Simulation summary

## cubic O6Sr2TiZr (Fm-3m), under biaxial strain of -2% in the (111) plane
rigid-ion Morse (force field) results
volume per atom: 12.8 Å^3/atom

## Pb2ZrSnO6 (R3m)
DFT-LDA results
remark: doubtful: it includes the strain energy of another functional's geometry
ΔE relative to P4/mmm: -49.96 meV per atom

## GeSi5 (Imm2)
DFT (PBE) results
harmonic mean of the directional hole effective masses: 0.201 m₀

## trigonal CdSSeZn (P3m1), ε_[0001] = -3.6%, uniaxial
PET-MAD-S 1.6 (machine-learned potential) results
volume per atom: 23.7 Å^3/atom

## cubic Co2P (Fm-3m)
DFT (r2SCAN) results
formation energy per atom: -0.49 eV atom⁻¹
experiment: Co2P (Pnma): formation enthalpy = -45 kcal/mol (298 K)

## cubic AlN (F-43m), under biaxial strain of -1% in the (111) plane
MEAM (force field) results
volume per atom: 10.3 Å^3/atom
experiment: unstrained AlN (P63mc): volume = 10.43 Å³/atom (diffraction)

## orthorhombic KLaO6Ru2 (Amm2), +4.5% (001) biaxial strain, out-of-plane dimension fixed
r2SCAN+rVV10 results
total energy per atom referenced to zero strain: 65.76 meV per atom
mean in-plane stress (negative in compression): 17.36 GPa

## cubic Co2GaMn (Fm-3m), constrained to the MnCo2Sb lattice
DFT (PBEsol) results
Θ_D (elastic): 380.4 K
experiment: unstrained Co2GaMn (L21 full Heusler, Fm-3m): Debye temperature = 360 K (single crystal, calorimetric, specific heat)